Simulation summary

Formula  experimental value  Functional  V/N [Å3/atom]
face-centered cubic Au  volume = 16.96 Å³/atom (diffraction)  DFT (PBE)  18